* D022 TaPd3 [I4/mmm], Pt substituting for Pd (site 2 of 2), 1 in 27: PBEsol D(E) averaged from about 0.4 eV below to about 0.4 eV above EF 0.390 states/eV per atom
* monoclinic Mn2VPO7 [Cm]: r2SCAN+rVV10 highest spin magnetic moment among all atomic sites 4.190 μ_B
* tetragonal MgMnPd6 [I4mm], (100) slab, 7.8 Å thick film: HSE06 total magnetic moment per atom 0.70 μB/atom
* orthorhombic LaPt2Ge [Pnma], (100) slab, 11.4 Å thick film: HISS (remark: doubtful: it includes the strain energy of another functional's geometry) surface energy 1.52 J/m²
* tetragonal Cr3Al4 [I4/mmm], (100) slab, 7.5 Å thick film: optB86b-vdW (remark: doubtful) D(E) averaged from about 0.2 eV below to about 0.2 eV above EF 0.729 states/eV per atom, near-EF spin polarization -11.59 %, highest spin magnetic moment among all atomic sites 3.108 μ_B
* orthorhombic Ni8CuAg5 [Amm2]: MACE-MPA-0 (machine-learned potential) volume 13.5 Å³/atom
* rhombohedral Cs4BeAsP [R3m]: PBE0+SOC G_VRH 6.38 GPa, VRH-averaged elastic modulus E 16.61 GPa, maximum phonon frequency at Γ (simulation cell) 820.7 cm⁻¹, mixing energy relative to Cs4BeP2 and Cs4BeAs2 in the R-3m structure 0.344 meV atom⁻¹, νH 0.303, polycrystalline longitudinal sound velocity 2.490 km/s
* LaIr2GaGe [P4/nmm]: HSE06 D(E) averaged from about 0.4 eV below to about 0.4 eV above EF 0.461 states/eV per atom
* monoclinic Au2CuSn4 [C2/m], neutral Sn vacancy (VSn) (5-fold site), supercell of 28 atoms: HSE06 D(E) averaged from about 0.4 eV below to about 0.4 eV above EF 0.345 states/eV per atom
* orthorhombic Ti5NbC2As2 [Amm2]: r2SCAN ρ 6.056 g/cm3, avg. NN distance rNN 2.226 angstrom, unit-cell parameter a 8.176 angstrom, unit-cell edge length b 3.293 angstrom, cell length c 10.31 angstrom, mean separation ⟨d⟩ between niobium and its 2 closest neighbors 2.157 angstrom
* rhombohedral FeRh4Si2 [R-3m]: PET-OMat-S (machine-learned potential) compression modulus 196 GPa
* tetragonal LaNi2Si2 [P4/nmm], (100) slab, 6.1 Å thick film: PET-MAD-S 1.6 (machine-learned potential) surface energy 1.44 J/m²
* LaLuCu2O2Se2 [P4mm], Sb substituting for Se (site 2 of 2), 1 in 8: PBEsol substitution energy 1.85 eV
* hexagonal CsVCl3: EV93 (remark: not the ground state) highest spin magnetic moment among all atomic sites 2.647 μ_B [measured: ordered moment 1.9 μB (CsNiCl3 type, single crystal, for V, extrapolated to 0 K)]
* Ta3Nb8 [C2/m]: r2SCAN enthalpy of formation 0.00 eV atom⁻¹
* tetragonal VPt3Zn2 [P4/mmm]: r2SCAN+SOC calculated E_gap 0.00 eV
* cubic HfZrZn4 [F-43m]: PBEsol D(E) averaged from about 0.4 eV below to about 0.4 eV above EF 0.944 states/eV per atom
* trigonal MoMnGaC [P-3m1], (11-20) slab, 4.4 Å thick film: r2SCAN work function φ 4.07 eV
* CaIn3Bi2 [C2/c], (100) surface, 10.6 Å film: HSE06 calculated E_gap 0.00 eV
* Hf3SSe3Te2 [P3m1], Sb substituting for S, 1 in 4: r2SCAN+D3(BJ) unit-cell parameter a 3.807 angstrom, cell length c 19.05 angstrom, mean distance between the dopant and its 3 nearest neighbours 2.875 angstrom, change in cell volume per atom 0.209 %
* trigonal ScGeSb3Te7 [P3m1], neutral Te vacancy (VTe) (site 4 of 7), 36-site supercell, all Δμ = 0 relative to the elemental phases: rVV10 defect formation energy 1.66 eV
* tetragonal PtCu2 [I41/amd], (001) slab, 16.7 Å thick film: optB88-vdW work function φ 5.27 eV
* TiNb3Ga2 [Cmmm], (100) surface, 10.7 Å film: PET-OMAD-S (machine-learned potential) surface energy 2.10 J/m²
* hexagonal BN [P-6m2], Au on the B site (AuB) (site 1 of 2), 3.12% Au substitution: HSE06 calculated largest energy gap near the Fermi level 2.526 eV, calculated highest occupied to lowest unoccupied eigenvalue gap 1.955 eV [measured: undoped BN (P-6m2): optical gap 6.04 eV (deep-UV cryogenic micro-photoluminescence of the exciton)]